crystal, space group, method, remark, heat of formation [eV/atom], expt.
HfScS, "P4/nmm, no. 129", SevenNet-0 (machine-learned potential), -, -1.24, -
Ac2Ba2O4IBr, "Amm2, no. 38", BEEF-vdW, -, -2.98, -
AlIn2ScN4, "R-3m, no. 166", LDA, doubtful: it includes the strain energy of another functional's geometry, -0.88, -
TiCoSi, P-62m, AM05, -, -0.88, -
Sn3S5Te, "P31m, no. 157", HSE06+D3(BJ), -, -0.52, -
HfTi2C, Cmmm, MACE-MPA-0 (machine-learned potential), -, -0.45, -
TiBa6O8, "Fm-3m, no. 225", r²SCAN, -, -2.93, -
Ga2Hf2La, "I4/mmm, no. 139", LDA, doubtful: it includes the strain energy of another functional's geometry, -0.35, -
Ge5S3Se2, "R-3m, no. 166", PET-MAD-S 1.6 (machine-learned potential), -, -0.15, -
Ru2WSi, "P4/mmm, no. 123", SCAN+rVV10, -, -0.43, -
antifluorite magnesium germanide, -, HSE, -, -0.32, formation enthalpy = -103 kJ/mol (least negative of the published measurements)
NiLa3O, Pm-3m, GGA-PBEsol, -, -1.05, -
CaF2, Pnma, LDA, -, -4.17, "CaF2 (Fm-3m): formation enthalpy = -1219.6 kJ/mol, or -4.2134 eV/atom"
Hf3As4, "I-43d, no. 220", SG4, -, -0.88, -
AgMgCsTe2, "I-4m2, no. 119", HSE, doubtful: it includes the strain energy of another functional's geometry, -0.94, -
Al3MgBa, "I-4m2, no. 119", r2SCAN+rVV10, -, -0.23, -
NaTlAg2Te2, P-3m1, WC, -, -0.32, -
SnSi3Ge4, Pm, LDA, doubtful: it includes the strain energy of another functional's geometry, 0.05, -
Al5GaP5Sb, "P3m1, no. 156", r²SCAN, -, -0.59, -
Sn2Zn2CaBa, "P-3m1, no. 164", BEEF-vdW, -, -0.52, -
InZrSe, "P4/nmm, no. 129", SevenNet-0 (machine-learned potential), -, -0.77, -
Ga4Zn3Y, "P4/mmm, no. 123", LDA, doubtful: it includes the strain energy of another functional's geometry, -0.20, -
Al6Ti2Y, "P6/mmm, no. 191", r2SCAN+SOC, -, -0.34, -
CaBaPBr, "R-3m, no. 166", r²SCAN, -, -1.81, -
GeSn2SiO8, "Cmm2, no. 35", GGA-PBEsol, -, -1.97, -
HfAuAl, P63/mmc, AM05, doubtful: it includes the strain energy of another functional's geometry, -0.55, -
Hg3CdSb4As4, "R3m, no. 160", r2SCAN-L, doubtful: it includes the strain energy of another functional's geometry, 0.13, -
Hg3BeS4, "I-42m, no. 121", WC, doubtful: it includes the strain energy of another functional's geometry, -0.41, -
CuCo3NbTa, "R3m, no. 160", LDA, -, -0.16, -
Al4P3As, P-4m2, r²SCAN, -, -0.71, -
Ru2Mo, "Cmcm, no. 63", HSE, -, 0.02, -
Ti3Mo, Immm, HSE, -, -0.04, -